Calculated properties

| Formula | Symmetry | Case | Method | Volume [Å³/atom] | observed |
|---|---|---|---|---|---|
| trigonal SiC | P3m1 | at 3 GPa | PBE | 10.3 | SiC (27-layer polytype, R3m) at ambient pressure: volume 10.34 Å³/atom (diffraction) |
| orthorhombic BaNiSTe | Pmm2 | at 1 GPa | PBEsol | 24.2 | - |